First-principles data

Task: estimate the DFT-PBEsol result for LiSr2AgP2 (Pmma, orthorhombic).
Answer: volume 22.1 Å³ per atom

Task: estimate the PET-OMat-S (machine-learned potential) result for CoRh6Pt (P4/mmm, tetragonal).
Answer: volume 13.9 Å³ per atom

Task: estimate the PET-OMat-S (machine-learned potential) result for Cd2ZnS2Te (P3m1, trigonal) (+0.75% uniaxial strain parallel to [1-100]).
Answer: volume 27.3 Å³ per atom

Q: What does PET-OMat-S (machine-learned potential) give for Ag2GeS3 (Cc)?
A: The volume is 22.8 Å³ per atom.
Experimentally, Ag2GeS3 (Cmc21) has a volume of 22.06 Å³/atom (diffraction).

Task: estimate the MACE-MPA-0+D3(BJ) (machine-learned potential) result for MgZnTiO4 (Cm, monoclinic).
Answer: volume 11.9 Å³ per atom

Task: estimate the DFT-r2SCAN result for LaYNi2Ge4 (Amm2, orthorhombic) ((001) biaxial strain, ε = +0.75%).
Answer: volume 18.6 Å³ per atom

Task: estimate the r2SCAN+rVV10 result for CaSrSTe (R3m, rhombohedral).
Answer: volume 29.4 Å³ per atom

Task: estimate the optB88-vdW result for MgPbHg2Te4 (I-42m).
Answer: volume 38.9 Å³ per atom

Task: estimate the GFN1-xTB (tight binding) result for Mo3S3Se2Te (P3m1, trigonal) (remark: doubtful: it relaxed to a cell whose proportions differ from the given one's by over 8%).
Answer: volume 18.6 Å³ per atom

Task: estimate the MN15 result for B4 magnesium selenide (-2.25% uniaxial strain parallel to [11-20]).
Answer: volume 26.3 Å³ per atom

Q: What does DFT-r2SCAN give for CoPt2Ni3Si6 (P4mm, tetragonal)?
A: The volume is 12.5 Å³ per atom.

Task: estimate the DFT-PBEsol result for CoRu2Ni3Si6 (P4mm, tetragonal).
Answer: volume 11.8 Å³ per atom

Task: estimate the DFT-HSE06 result for LaNiAl (C2/m, monoclinic).
Answer: volume 20.9 Å³ per atom

Task: estimate the PET-OMat-S (machine-learned potential) result for KCu4As3 (P4/mmm, tetragonal).
Answer: volume 19.3 Å³ per atom

Task: estimate the CHGNet 0.3.0 (machine-learned potential) result for CoRu5Sn6 (C2/m) (+2.4% biaxial strain in the (001) plane).
Answer: volume 19.8 Å³ per atom

Q: What does DFT-r2SCAN give for CaIrO3 (calcium iridate) (P6322, hexagonal)?
A: The volume is 13.5 Å³ per atom.
Measurements on CaIrO3 (Cmcm) find a volume of 11.31 Å³/atom (293 K, diffraction).

Q: What does r2SCAN+D3(BJ) give for TaWMoS6 (Cm)?
A: The volume is 18.2 Å³ per atom.

Task: estimate the DFT-PBEsol result for ZrV2 (P6/mmm, hexagonal).
Answer: volume 16.3 Å³ per atom
Measurements on ZrV2 (Fd-3m) find a volume of 17.09 Å³/atom (diffraction).

Task: estimate the DFT-PBEsol result for W2Ru4IrPt (C2, monoclinic) (Amm2 ordered phase).
Answer: volume 14.1 Å³ per atom

Task: estimate the DFT-HSE06 result for Mg2ZnBN3 (P63/mmc, hexagonal) ((0001) biaxial strain, ε = -0.75%).
Answer: volume 12.0 Å³ per atom

Task: estimate the PET-OMat-S (machine-learned potential) result for Ba5SnS6 (C2/m) (-1.5% biaxial strain in the (100) plane).
Answer: volume 31.7 Å³ per atom

Task: estimate the HSE12s+SOC result for PtPd2Au (P4/mmm) (+1% biaxial strain in the (001) plane).
Answer: volume 15.6 Å³ per atom

Q: What does DFT (LDA) give for NaInAs (C2/m, monoclinic)?
A: The volume is 23.8 Å³ per atom.

Task: estimate the DFT-r2SCAN result for Ti3Mo4 (I4/mmm, tetragonal) ((001) biaxial strain, ε = -0.8%).
Answer: volume 15.8 Å³ per atom